First-principles data

compound  space group  case  functional  volume [Å³/atom]  measured
B2 LaCd  -  at 3 GPa  PET-OMAD-S (machine-learned potential)  27  LaCd (Pm-3m) at ambient pressure: volume = 29.89 Å³/atom (diffraction)
rock-salt PbSe  -  -  PBEsol  28  volume = 28.45 Å³/atom (120 K, diffraction)
SiC  P3m1  -1.5% biaxial strain in the (0001) plane  PBE  11  unstrained SiC (24-layer polytype, R3m): volume = 10.37 Å³/atom (diffraction)
VCr  No. 221  -  LDA  12  -
zinc-blende AlP  No. 216  -  GFN1-xTB (tight binding)  21  -
ordered Ga$_{0.25}$Al$_{0.75}$N  No. 121  -3% (100) biaxial strain  PBE  11  -
3C-GaP  -  at 2 GPa  PET-MAD-S 1.6 (machine-learned potential)  20  GaP (F-43m) at ambient pressure: volume = 20.24 Å³/atom (diffraction)
B$_2$NP  No. 115  uniaxially strained by +3% along [001]  r2SCAN  9  -